First-principles data

crystal & symmetry & system & functional & remark & result & measured \\
\hline
Ta2GaAg5 & P-4m2 & - & PBE & - & calculated density 11.62 g/cm³; average nearest-neighbor distance ⟨dNN⟩ 2.816 Å; lattice parameter a 4.646 Å; length of lattice vector c 6.427 Å; mean separation ⟨d⟩ between gallium and its 12 closest neighbors 2.957 Å; mean separation ⟨d⟩ between silver and its 12 closest neighbors 2.968 Å & - \\
GeSSe & P3m1 & two-dimensional structure, thickness of 3 layers & PBEsol+D3 & doubtful & work function φ 5.99 eV & - \\
Ga5Al3N8 & P3m1 & - & HSE06@PBE & - & computed largest energy gap near the Fermi level 3.826 eV; computed HOMO-LUMO gap 3.826 eV & - \\
Mg3CoSi2O8 & Pmc2_1 & - & LAK & - & maximum site-projected spin moment 2.737 μ_B & - \\
InGaNAs & P3m1 & - & PBE+D3(BJ) & - & computed HOMO-LUMO gap 0.000 eV & - \\
Al6P2NAs3 & P31m & Sn substituting for Al (site 1 of 3), 1 in 18 & PBE & - & lattice parameter a 6.636 Å; length of lattice vector c 6.365 Å; average distance from the impurity site to its closest neighbour 2.345 Å; change in cell volume per atom 1.920 % & - \\
BaThTe4 & C2/m & - & PBEsol & - & lowest Γ-point phonon frequency excluding acoustic modes (imaginary reported as negative) 50.24 cm⁻¹ & - \\
rock-salt RbBr(1 1 0) slab & - & 14.9 Å thick film & r²SCAN & - & ionization energy 5.70 eV & - \\
NbCo2 & R-3m & Ni_Co center (site 2 of 2), 25% Ni doping, +0.5% biaxial strain in the (111) plane & RPBE & - & N(E) within ~0.4 eV of EF 1.487 states/eV per atom & - \\
CuO & - & (101) thin film, ca. 8 Å thick, outermost oxygen exchanged for selenium & LDA & - & N(E) within ~0.2 eV of EF 0.535 states/eV per atom; maximum site-projected spin moment 0.000 μ_B & - \\
ZrTiN2(10-10) slab & R-3m & 4.5 Å thick film & PBE & - & N(E) within ~0.2 eV of EF 0.491 states/eV per atom & - \\
Si3P4 & I-43d & P_Si⁰ center, 28-atom simulation cell & PBE+D3 & - & N(E) within ~0.4 eV of EF 0.227 states/eV per atom & - \\
AlGaF6 & P4/mmm & Al_Ga⁰ center, 32-atom host supercell, chemical potentials taken from the elemental phases & PBE & doubtful: it includes the strain energy of another functional's geometry & E_form -3.89 eV & - \\
SrCo2P2(1 0 1) slab & I4/mmm & 3.5 Å thick film & PBEsol & - & work function φ 4.60 eV & - \\
HfSnS2Se2 & P2/m & Se_i⁰ center, 24-atom simulation cell & LDA & - & computed largest energy gap near the Fermi level 0.286 eV; computed HOMO-LUMO gap 0.286 eV & - \\
Ga4Te2SeS & Pm & two-dimensional structure, thickness of 2 layers & PET-OMAD-S+D3(BJ) (machine-learned potential) & - & cleavage energy 0.47 J/m^2 & - \\
HfNb3S8 & P-3m1 & two-dimensional structure, thickness of 2 layers & optB88-vdW & - & work function φ 5.61 eV & - \\
MnNiCo2Pd12 & I4/mmm & - & PBEsol & - & computed band gap 0.00 eV & - \\
Ca2BiNbO6 & Amm2 & La_Ca center, 1 in every 8 substituted & r²SCAN & - & substitutional energy -0.38 eV & - \\
CoPd & P-6m2 & - & MEAM (force field) & - & volume per atom 13.2 Å3/atom & - \\
TiSi(0 1 0) slab & Cmmm & 6.2 Å thick film & LDA & doubtful: it includes the strain energy of another functional's geometry & surface energy per unit area 1.48 J/m^2 & - \\
CuGaS2 & Cm & (10-10) biaxial strain, ε∥ = -1% & PBE & - & lattice parameter a 6.642 Å; b-axis lattice constant 3.762 Å; length of lattice vector c 6.166 Å & - \\
4H-SiC & - & - & non-SCC DFTB (tight binding) & - & volume per atom 10.5 Å3/atom & SiC (R3m): volume = 10.36 Å³/atom (diffraction) \\
Cs2ZrPAs(0 1 0) slab & Immm & 8.0 Å thick film & PBE & - & surface energy per unit area 0.27 J/m^2 & - \\
Ru2Cl3Br3 & Amm2 & V_Cl⁰ center (site 1 of 2), 32-atom simulation cell & rVV10 & - & average outward displacement of the defect's nearest neighbors 0.079 Å; largest displacement of a host atom 0.167 Å & - \\
TiPtSi2(1 0 0) slab & Pmn2_1 & 6.0 Å thick film & PBE & - & work function φ 4.64 eV & - \\
chalcopyrite ZnGeP2 & I-42d & (110) surface, 7.7 Å film & LDA & - & computed direct band gap 1.001 eV & bulk ZnGeP2 (chalcopyrite, I-42d): smallest direct gap = 2.37 eV (300 K, A transition, pseudodirect material) \\
CrMnO4 & Cmmm & - & PBEsol & - & N(E) within ~0.4 eV of EF 0.395 states/eV per atom; degree of spin polarisation around EF -63.62 %; maximum site-projected spin moment 2.404 μ_B & - \\
InP(1 1 0) slab & - & 4.2 Å thick film & PBEsol & - & average nearest-neighbor distance ⟨dNN⟩ 2.482 Å; film thickness (nucleus to nucleus) 2.558 Å; minimum nearest-neighbour distance 2.482 Å & - \\
Ta2MoCN2 & Amm2 & (010) surface, 13.6 Å film & r²SCAN & - & average nearest-neighbor distance ⟨dNN⟩ 2.042 Å; film thickness (nucleus to nucleus) 12.66 Å; minimum nearest-neighbour distance 1.989 Å & - \\
PbSe & Cmcm & As_Se center, 1 in every 12 substituted & rev-vdW-DF2 & - & lattice parameter a 4.259 Å; b-axis lattice constant 12.01 Å; length of lattice vector c 4.458 Å; average distance from the impurity site to the 5 nearest atoms 3.003 Å; change in cell volume per atom -0.757 % & - \\
B4 MgO(10-10) slab & - & 14.3 Å thick film & PBEsol & - & computed band gap 2.88 eV & bulk MgO (rock salt, Fm-3m): band gap = 7.7 eV \\